| compound | symmetry | system | method | volume per atom [A^3/atom] | experimental value |
|---|---|---|---|---|---|
| orthorhombic nickel germanide | - | (001) in-plane biaxial strain of +2% | PBEsol | 13 | unstrained NiGe (Pnma): volume = 13.40 Å³/atom (diffraction) |
| TaWC2 | Imma | - | PBE | 11 | - |
| rhombohedral Au4InBi | #146 | - | PET-OMAD-S (machine-learned potential) | 20 | - |
| rhombohedral ordered Al0.5In1.5O3 | #148 | R3 atomic arrangement with 12% mixed pairs | r2SCAN | 12 | - |
| hexagonal AlB2N3 | #187 | - | PBE+D3(BJ) | 11 | - |
| trigonal Cd3S2Te | #156 | - | WC | 28 | - |
| tetragonal CZTS (Cu2ZnSnS4) | #121 | - | PBE | 20 | Cu2ZnSnS4 (I-4): volume = 20.02 Å³/atom (293 K, diffraction) |
| rock-salt gallium arsenide | - | - | PET-MAD-S 1.6 (machine-learned potential) | 19 | GaAs (F-43m): volume = 22.59 Å³/atom (diffraction) |